Simulation summary

1. T2-Al2C2Mg: hybrid DFT (HSE06) calculated band gap 2.53 eV
2. AlN, +0.5% (10-10) biaxial strain: PBE+D3(BJ) calculated band gap 4.32 eV [lab value: unstrained AlN (2H, P63mc): band gap 6.2 eV (300 K)]
3. Mo2Ti (P-3m1): PBE+SOC calculated band gap 0.00 eV
4. B2Y (I4/mmm), in the YC2 lattice: DFT (PBEsol) calculated band gap 0.00 eV [lab value: unstrained B2Y (phase not stated): band gap 0 eV (metallic, no gap)]
5. MgSe (Cmc2_1): HSE06@PBE calculated band gap 3.56 eV [lab value: MgSe (zincblende, F-43m): band gap 4.0 eV]
6. ordered Cd0.5Zn0.5Se0.5Te0.5 (R3m): MS2 calculated band gap 0.21 eV
7. bct In, shear strain of +3% between the [001] and [100] directions: DFT (PBE) calculated band gap 0.00 eV [lab value: unstrained In (I4/mmm): band gap 0 eV (a metal, no gap)]
8. rock-salt BaTe (Fm-3m): HSEsol calculated band gap 2.19 eV
9. hexagonal-diamond Ge (P63/mmc), started as lonsdaleite: WC calculated band gap 0.00 eV
10. NiRu (P-3m1): DFT (LDA) calculated band gap 0.00 eV
11. BN (Fmm2), +0.5% biaxial strain in the (010) plane: DFT (r2SCAN) calculated band gap 3.90 eV [lab value: unstrained BN (h-BN, P63/mmc): band gap 6.1 eV]
12. ordered Mg2Si0.25Ge0.75 (Pm-3m): hybrid DFT (HSE06) calculated band gap 0.47 eV
13. Na3LiO2 (Pn-3m): HSE06@PBE calculated band gap 3.97 eV
14. CdS (Cmc21): HSE06@PBE calculated band gap 2.11 eV [lab value: CdS (P63mc): band gap 2.45 eV (298 K)]
15. ordered Ga0.75Al0.25Sb (P-4m2): HSE06@PBE calculated band gap 0.95 eV
16. PdPtSn2 (P-3m1): DFT (LDA) calculated band gap 0.00 eV